DFT results

| Crystal | Symmetry | System | Theory | Remark | Result | measured |
|---|---|---|---|---|---|---|
| Cd3Hg3Be2Zn4S12 | Cm | - | r2SCAN | - | average electron effective mass 0.17 m0 | - |
| MoS₂ | - | v_Mo⁰ defect in a sheet, 36 atoms per supercell | PBE | - | ionisation energy 5.68 eV | - |
| B20 PtAl | P213 | neutral B interstitial, 32-atom cell | LDA | - | density of states within about 0.4 eV of the Fermi energy 0.190 states/eV per atom | - |
| monoclinic W₃S₄Se₂ | #8 | atomically thin sheet, 1-layer-thick film | r²SCAN+D3(BJ) | doubtful | electron affinity (EA) 3.56 eV | - |
| rhombohedral Hf₅Zr₂N₇ | #166 | C_N defect (site 4 of 4), x_C = 14.3% | r2SCAN | - | lattice parameter a 3.219 Å; c lattice constant 55.18 Å; average nearest-neighbor distance at the 6-coordinate dopant site 2.275 Å; ΔV_atom/V_atom 1.139 % | - |
| B2 AuZn | Pm-3m | - | PBE | - | lattice parameter a 3.186 Å; ρ 13.47 g/cm^3; mean nearest-neighbour (NN) spacing 2.759 Å; Au–neighbour distance averaged over the 8 closest atoms 2.759 Å | a = 3.146 Å (B2 (CsCl type)) |
| cubic Fe(001) surface | #225 | 13.6 Å thick film | PBE | doubtful | E_vac − EF 4.92 eV | Fe (Im-3m): work function 4.67 eV ((001) face) |
| Ca3LaSi8 | P-4m2 | Al substituting for Si (site 1 of 4), 12.5% Al | PBE | - | density of states within about 0.4 eV of the Fermi energy 0.298 states/eV per atom | - |
| orthorhombic TiTaSi₂(010) surface | #71 | 6.8 Å thick film | PBE | - | surface energy σ 1.42 J m⁻² | - |
| BiSbSeTe₂ | - | atomically thin sheet | WC | - | ionisation energy 5.25 eV | - |
| cubic NbRu₂Al | #225 | - | LDA | - | density of states within about 0.2 eV of the Fermi energy 0.089 states/eV per atom | - |
| rhombohedral Sc₄Sb₃AsSe₈Te₄ | #160 | - | LDA | - | average electron effective mass 0.42 m0 | - |
| rhombohedral ordered Hg₀.₅Zn₀.₅Te(112̄0) surface | #160 | 6.7 Å thick film | PBEsol | - | mean nearest-neighbour (NN) spacing 2.638 Å; z_max − z_min of the slab's atomic positions 5.007 Å; separation of the closest pair of atoms 2.578 Å | - |
| monoclinic Ge₈S₄TeSe₃ | #8 | - | revPBE | doubtful: it includes the strain energy of another functional's geometry | alloy formation enthalpy from the Pmn21 parent compounds Ge₂SSe and Ge₂STe 4.305 meV per atom | - |
| CO₂ | - | (0001) slab, around 8 Å in thickness | HSE06@PBE | - | calculated band gap 7.59 eV | - |
| orthorhombic ordered Sn₀.₅Si₀.₅O₂ | #30 | - | PBEsol | doubtful | harmonic average of the effective mass of holes over crystal directions 1.862 m0 | - |
| Ga6P2As3Sb | Cm | - | PBE | - | E_f -0.32 eV/atom | - |
| hexagonal NbWS₄ | #187 | v_Nb⁰ defect, 24 atoms per supercell | vdW-DF-cx | - | density of states within about 0.4 eV of the Fermi energy 0.278 states/eV per atom | - |
| rhombohedral InGaPAs | #160 | - | HSE06@PBE | - | calculated band gap 0.74 eV | - |
| TiMoN2 | P3m1 | O substituting for N (site 2 of 4), 6.25% O | WC | doubtful | total magnetic moment per cell 0.030 μ_B; largest local spin magnetic moment μ_spin 0.006 μ_B | - |
| Cd2Mn3O8 | P63mc | neutral O vacancy (next to 1 Cd and 3 Mn), 26-atom cell, from the pure elements | WC | doubtful: it includes the strain energy of another functional's geometry | defect formation energy 4.31 eV | - |
| monoclinic Pb₃Sn₂Se₅ | #12 | - | LDA | - | mean atomic volume 26.5 Å^3/atom | - |
| tetragonal Ni₃Cu₃Al₂ | #115 | - | PBEsol | - | lattice parameter a 3.653 Å; c lattice constant 6.818 Å | - |
| trigonal Pb₂SnI₆ | #156 | Al_Pb defect (site 2 of 2), 1 out of 8 | PBE+D3(BJ) | doubtful | total magnetic moment per cell 1 μ_B; largest local spin magnetic moment μ_spin 0.221 μ_B | - |